First-principles data

LDA gives In5Al2P2As5 in R3m a computed bandgap energy of 0.19 eV.
PBE0@PBE predicts that zinc tin trioxide in R3c (ε_biax = -3.6% in the (0001) plane, all other strains zero) has a computed bandgap energy of 4.04 eV. In the lab, unstrained ZnSnO3 (R3c) shows a band gap of 3.4 eV.
HSE06 gives GeZr3O8 in I4/mmm (remark: doubtful: the step to a band edge, which was taken from another method's bands, may not hold here) a computed bandgap energy of 1.15 eV.
GW (G₀W₀@PBEsol) gives beta-gallium(II) selenide a computed bandgap energy of 1.73 eV. In the lab, it shows a band gap of 2.0 eV.
GW (G₀W₀@PBE) gives tungsten disulphide in P63/mmc (-2.4% uniaxial strain parallel to [11-20]) (remark: doubtful: the step to a band edge, which was taken from another method's bands, may not hold here) a computed bandgap energy of 1.32 eV. In the lab, WS2 (layered van der Waals crystal, P63/mmc) shows a band gap of 1.4 eV (300 K, ionic liquid-gated ambipolar transistor transfer curves).
LDA predicts that SnMoS4 in P-6m2 (lattice parameters set to TiMoS4 values) has a computed bandgap energy of 0.00 eV.
WC predicts that NbWIr6 in P-6m2 (+1% uniaxial strain parallel to [0001]) has a computed bandgap energy of 0.00 eV.
HSE06@PBE gives tungsten dinitride in P63/mmc a computed bandgap energy of 1.95 eV.
LDA gives SrSbSe3 in R-3 a computed bandgap energy of 1.10 eV.
HSE06@PBE predicts that nitrate of potash in R3m has a computed bandgap energy of 5.08 eV.
PBEsol gives hafnium titanate in F-43m a computed bandgap energy of 4.02 eV. As measured, HfTiO4 (orthorhombic, Pbcn) has an optical gap of 3.42 eV (film, annealed, indirect allowed transition, XPS Hf:Ti 0.38:0.62, optical absorption).
LDA (VWN) predicts that Co2Pd2SiGe in P3m1 (lattice parameters set to Co2Ni2SiGe values) has a computed bandgap energy of 0.00 eV.
GW (G₀W₀@PBE) predicts that AlGaN2 in P-6m2 has a computed bandgap energy of 2.78 eV.
rVV10 gives WRe3O12 in Pmm2 (ε = +1.6% along [100], all other strain components zero) a computed bandgap energy of 0.00 eV.
PBE+D3(BJ) predicts that WMoSe4 in P-6m2 (+2.4% shear strain between [1-100] and [11-20]) has a computed bandgap energy of 0.77 eV. As measured, Mo0.5W0.5Se2 (monolayer, P63/mmc) has an optical gap of 1.57 eV (monolayer, 300 K, photoluminescence).
PBEsol gives reidite (ZrSiO4) in I41/a a computed bandgap energy of 4.13 eV. Measurements on ZrSiO4 (amorphous) find a band gap of 6.0 eV.
LDA predicts that Ga2TeSe in P-3m1 (+2% (0001) biaxial strain) has a computed bandgap energy of 0.00 eV. In the lab, GaTe0.5Se0.5 (alloy, monoclinic, C2/m) shows a band gap of 1.8 eV (nanostructure, photoluminescence).
PBE gives HfZrNb2N4 in P2/m (-1.6% (001) biaxial strain) a computed bandgap energy of 0.00 eV.
PBE0@PBE predicts that beta-germanium(IV) nitride in P63/m (ε_biax = +2% in the (0001) plane, all other strains zero) has a computed bandgap energy of 3.43 eV.
HSE06 gives zinc-blende InP in F-43m (-2% uniaxial strain along [110]) a computed bandgap energy of 1.17 eV. In experiments on unstrained InP (F-43m), the band gap is 1.34 eV (298 K).
r2SCAN gives GaZnInO4 in R3m a computed bandgap energy of 1.77 eV. Experimentally, GaZnInO4 (R-3m) has a band gap of 3.5 eV (single crystal).
RPBE predicts that cubic calcium hafnium oxide (at a pressure of 1.5 GPa) has a computed bandgap energy of 3.91 eV.
mBJ gives NaMgAlSe3 in C2/c a computed bandgap energy of 2.37 eV.
GW (G₀W₀@PBEsol) gives cubic perovskite barium titanium oxide a computed bandgap energy of 3.19 eV. In experiments on BaTiO3 (Pm-3m), the band gap is 3.41 eV (thermal gap from high-temperature equilibrium conductivity (above 600 C), conductivity minimum vs PO2).
PBE gives K2PtSeS in Pmmm a computed bandgap energy of 0.84 eV.
r2SCAN gives NbW3 in Ama2 a computed bandgap energy of 0.00 eV.
HSE06@PBE gives Li4CaB2O6 in Pnnm (-1.5% biaxial strain in the (100) plane) a computed bandgap energy of 6.57 eV.
PBE gives CdCo2O3 in P3m1 (at a pressure of 16 GPa) a computed bandgap energy of 0.00 eV.
PBEsol gives Sc4LiPb in P-6m2 a computed bandgap energy of 0.00 eV.
HSE06@PBE gives tantalum(V) fluoride in I4/m a computed bandgap energy of 7.55 eV.
PBE0@PBE gives Cd2ZnTe3 in Cmc21 (+2% biaxial strain in the (010) plane) a computed bandgap energy of 2.09 eV.
PBEsol gives Pt3Li3Sn2 in Pmm2 a computed bandgap energy of 0.00 eV.